Computed values

ScSi2TaO8 (space group #119); optB86b-vdW (remark: doubtful: it includes the strain energy of another functional's geometry); formation energy -3.2 eV/atom
Al2InScN4 (space group #6), in the ScGaAl2N4 lattice; HSE; theoretical lowest direct band-gap energy E_dir 3.961 eV
WTiO5 (space group #6), ε_[001] = -2.4%, uniaxial; PET-MAD-S 1.6 (machine-learned potential); strain energy 2.583 meV per atom; uniaxial stress (tension positive) -3.064 GPa
In2NiTa (space group #139); SevenNet-l3i5 (machine-learned potential); formation energy 0.2 eV/atom
V3NbO8 (space group #65); GGA-PBEsol (remark: doubtful: it includes the strain energy of another functional's geometry); formation energy -2.6 eV/atom
V2WNbO8 (space group #35), (100)-plane biaxial strain: -1.2%; GGA-PBEsol; magnetization M 0.2 μ_B/atom
A-type lutetium sesquioxide (space group #164), (0001)-plane biaxial strain: -0.75%; HSE06@PBE; theoretical energy gap 5.9 eV [observed: unstrained Lu2O3 (Ia-3): band gap = 5.5 eV (optical edge)]
ZnGeN2 (space group R-3m); r²SCAN; effective mass of electrons 0.35 mₑ
TlCoMnNb (space group #216); HSE (remark: not the ground state); magnetization M 1.0 μ_B/atom
Ru5Nb2Ta2Ti (space group #123); PET-MAD-S 1.6 (machine-learned potential); lowest optical phonon frequency at Γ (imaginary shown as negative) 44.11 cm-1
MoWS4 (space group #164), (0001)-plane biaxial strain: -0.5%; GFN1-xTB (tight binding) (remark: doubtful: it relaxed to a cell whose proportions differ from the given one's by over 8%); theoretical energy gap 0.8 eV [observed: unstrained MoWS4 (alloy, P63/mmc): band gap = 1.4 eV (photoluminescence at ambient conditions)]
HgZnMgTe3 (space group #44); PBEsol+D3; theoretical lowest direct band-gap energy E_dir 0.691 eV